DFT results

With AM05, we obtain for Bi4Si3O12 (space group I-43d) a volume of 14.6 Å³ per atom. In the lab, Bi4Si3O12 (I-43d) shows a volume of 14.32 Å³/atom (diffraction).